Q: What does r2SCAN+rVV10 give for SnPb2O4 [P1, #1] (+1.5% biaxial strain in the (001) plane)?
A: The unit cell dimension a is 5.138 Å, the cell parameter along the b axis is 5.931 Å, the c lattice constant is 8.275 Å, the calculated density is 7.917 g/cm3, the mean nearest-neighbour distance is 2.109 Å and the shortest Pb–X distance (X in the first shell) is 2.154 Å.

Task: estimate the GGA-PBEsol result for TaRu2Si [P4/mmm] (on the lattice of WRu2Si).
Answer: density of states within about 0.2 eV of the Fermi energy 0.715 states/eV per atom, mean magnitude of the group velocity on the Fermi surface 4.925 10⁵ m/s, Drude ħω_p (rms average over x, y and z) 6.632 eV, intraband plasma energy for polarisation parallel to the basal plane 7.437 eV, Drude ħω_p (c-axis component) 4.619 eV and direction-averaged ρλ 6.933 10⁻¹⁶ Ω m²

Q: What does HSE give for K2Li2ZrSe4 [C2/m, #12]?
A: The volume is 24.5 A^3/atom.

Experiment gives BaAl2Si2O8 (phase not stated) a formation enthalpy of -4222.1 kJ/mol (298 K).
Q: What does LDA give for BaAl2Si2O8 [P-3]?
A: The formation energy is -3.37 eV atom⁻¹.

Task: estimate the r²SCAN result for CuAgCdSnS2Se2 [P1, #1].
Answer: formation energy -0.47 eV atom⁻¹

Task: estimate the r²SCAN result for TiMoAgAl [Pmmm, #47].
Answer: calculated density 7.399 g/cm3, mean nearest-neighbour distance 2.664 Å, unit cell dimension a 3.372 Å, cell parameter along the b axis 4.126 Å, c lattice constant 4.496 Å and average nearest-neighbor distance at the 12-coordinate Ag site 2.842 Å

When Sc2Si2O7 (C2/m) is measured, the volume is 11.47 Å³/atom (diffraction).
Q: What does SevenNet-0 (machine-learned potential) give for scandium pyrosilicate (Sc2Si2O7) [P2_1/c, #14]?
A: The volume is 11.7 A^3/atom.

Task: estimate the WC result for Ni4Zn3Al [I4/mmm, #139] (at 2.5 GPa).
Answer: density of states within about 0.2 eV of the Fermi energy 0.378 states/eV per atom

Task: estimate the r2SCAN+D3(BJ) result for ordered Hf0.75Ti0.25O2 [C2/m, #12] (remark: without LO-TO splitting).
Answer: highest phonon wavenumber at q = 0 (without LO–TO splitting) 813 cm-1

Task: estimate the LAK result for Pb2Si [Imma, #74].
Answer: theoretical electronic band gap 0.00 eV

Q: What does revTPSS give for Cs3OI [Pm-3m, #221]?
A: The average electron effective mass is 0.33 m_e.

Q: What does EAM (force field) give for TiNiPd2 [P4/mmm] (at 9 GPa)?
A: The min. optical phonon freq. at Γ (imag. as negative) is 137.6 cm-1.

Measurements on SrO (NaCl structure, Fm-3m) at ambient pressure find a smallest direct gap of 5.79 eV (2 K, at X).
Q: What does GGA-PBEsol give for NaCl-type strontium monoxide (at 4 GPa)?
A: The theoretical smallest valence-to-conduction band gap at the same k-point is 3.173 eV.

Q: What does MACE-MPA-0 (machine-learned potential) give for Ge6SiO8 [F-43m] (on the lattice of Sn6SiO8) (remark: without LO-TO splitting)?
A: The highest phonon wavenumber at q = 0 (without LO–TO splitting) is 710 cm-1.

Q: What does PET-OMAD-S+D3(BJ) (machine-learned potential) give for BeHgZn2S4 [R3m, #160]?
A: The formation energy is -0.72 eV atom⁻¹.

When unstrained Bi2O3 (α, P21/c) is measured, the band gap is 2.84 eV (powder).
Q: What does evGW0@PBEsol give for alpha-bismuth sesquioxide [P2_1/c, #14] (+1.6% biaxial strain in the (001) plane)?
A: The theoretical electronic band gap is 3.24 eV.

Q: What does GGA-PBEsol give for ordered Mg0.25Cd0.75S0.5Te0.5 [P3m1, #156] (remark: without LO-TO splitting)?
A: The highest phonon wavenumber at q = 0 (without LO–TO splitting) is 357 cm-1.

In the lab, Cu3Si (phase not stated) shows a resistivity of 53 μΩ cm (film, 293 K).
Task: estimate the r²SCAN result for tricopper silicide (Cu3Si) [I4/mmm, #139].
Answer: electron-phonon resistivity at 300 K 5.8 μΩ cm

Q: What does PET-MAD-S 1.6+D3(BJ) (machine-learned potential) give for strontium fluorotitanate (SrTiF6) [R-3m, #166] (remark: without LO-TO splitting)?
A: The highest phonon wavenumber at q = 0 (without LO–TO splitting) is 633 cm-1.

Q: What does r²SCAN give for Y3As2Bi [P-3m1, #164] (+1.6% biaxial strain in the (0001) plane)?
A: The unit cell dimension a is 4.275 Å, the c lattice constant is 10.35 Å, the calculated density is 6.338 g/cm3, the mean nearest-neighbour distance is 2.978 Å, the shortest Bi–X distance (X in the first shell) is 3.135 Å and the distance from Bi to its farthest first-shell neighbor is 3.135 Å.

Task: estimate the SevenNet-0 (machine-learned potential) result for Ag2CdVTe4 [I-42m] (-1% uniaxial strain along [001]).
Answer: total energy per atom referenced to zero strain 0.125 meV per atom and tension-positive uniaxial stress -0.124 GPa

Q: What does Tersoff (force field) give for hexagonal-diamond Ge [P63/mmc] (+4.5% shear strain between [0001] and [11-20])?
A: The min. optical phonon freq. at Γ (imag. as negative) is 107.5 cm-1.

Q: What does r²SCAN give for TiPdSi [F-43m, #216] (remark: without LO-TO splitting)?
A: The highest phonon wavenumber at q = 0 (without LO–TO splitting) is 288 cm-1.

Measurements on NaInSe2 (R-3m) find a volume of 23.79 Å³/atom (diffraction).
Q: What does GGA-PBEsol give for NaInSe2 [P-3m1]?
A: The volume is 23.9 A^3/atom.

Task: estimate the r²SCAN result for Ni5Al [Cmmm, #65].
Answer: unit cell dimension a 3.525 Å, cell parameter along the b axis 10.50 Å, c lattice constant 3.504 Å, calculated density 8.204 g/cm3, mean nearest-neighbour distance 2.462 Å and shortest Ni–X distance (X in the first shell) 2.448 Å

Task: estimate the r²SCAN result for CuAgZnSiSTe3 [P1] (-0.8% biaxial strain in the (001) plane).
Answer: total energy per atom referenced to zero strain 0.663 meV per atom and mean in-plane stress (negative in compression) -0.516 GPa

Q: What does GGA-PBEsol give for HfSiC2 [P6_3mc, #186]?
A: The elastic stiffness c13 is 127.9 GPa, the elastic stiffness c33 is 266.4 GPa, the elastic stiffness c44 is 30.25 GPa, the Poisson's ratio (Voigt–Reuss–Hill average) is 0.353, the aggregate compressional wave velocity VP is 5.812 km s⁻¹ and the transverse elastic wave velocity in the polycrystal is 2.770 km s⁻¹.

Q: What does SCAN+rVV10 give for TaPdRhAl [I4/mmm, #139]?
A: The formation energy is -0.84 eV atom⁻¹.

Task: estimate the LDA result for Rb2CaMgBi2 [P-4m2, #115] (remark: without LO-TO splitting).
Answer: highest phonon wavenumber at q = 0 (without LO–TO splitting) 215 cm-1

Q: What does WC give for CoNi5 [P4/mmm, #123]?
A: The density of states within about 0.2 eV of the Fermi energy is 1.387 states/eV per atom, the spin polarization near EF is -75.53 % and the maximum atom-resolved spin moment is 1.735 μ_B.

Task: estimate the SOGGA11 result for CaPdGa2Pb [I4mm, #107] (remark: doubtful: it relaxed to a cell whose proportions differ from the given one's by over 8%).
Answer: volume 23.4 A^3/atom

Q: What does HSE give for Ag2HgSiS2Te2 [Fmm2]?
A: The theoretical smallest valence-to-conduction band gap at the same k-point is 0.882 eV and the harmonic mean of the directional hole effective masses is 0.500 m_e.